Simulation summary

rev-vdW-DF2 run on SnGeO2 (space group P21/m) finished: heat of formation = -1.31 eV atom⁻¹
MACE-MPA-0 (machine-learned potential) run on geikielite (MgTiO3) (space group R-3) finished: heat of formation = -3.12 eV atom⁻¹ [measured: formation enthalpy -1570 kJ/mol (298 K, Kubaschewski's thermochemical tables)]
vdW-DF-cx run on Sr4ICl7 (space group Pm) finished: heat of formation = -2.76 eV atom⁻¹
GGA-PBEsol run on ScGaP (space group P-62m) finished: heat of formation = -0.70 eV atom⁻¹
GGA-PBEsol run on TiSi3O8 (space group P3) finished: heat of formation = -2.81 eV atom⁻¹
PET-OMat-S (machine-learned potential) run on SnZnS2 (space group P-6m2) (remark: doubtful: it includes the strain energy of another functional's geometry) finished: heat of formation = -0.45 eV atom⁻¹
r²SCAN run on Cd4CF4 (space group I4/mmm) finished: heat of formation = -1.40 eV atom⁻¹
PBE+U run on Ho3GdIr14C6 (space group P6/mmm) finished: heat of formation = -0.01 eV atom⁻¹
r²SCAN run on InGa5PAs5 (space group P3m1) (remark: doubtful: it includes the strain energy of another functional's geometry) finished: heat of formation = -0.43 eV atom⁻¹
GGA-PBEsol run on PbY2ZrO6 (space group I-42m) finished: heat of formation = -2.80 eV atom⁻¹
PET-OMat-S (machine-learned potential) run on Pb2ZnSeTe2 (space group I4mm) finished: heat of formation = -0.33 eV atom⁻¹
AM05 run on ZnCdSi (space group Fmmm) (remark: doubtful: it includes the strain energy of another functional's geometry) finished: heat of formation = 0.28 eV atom⁻¹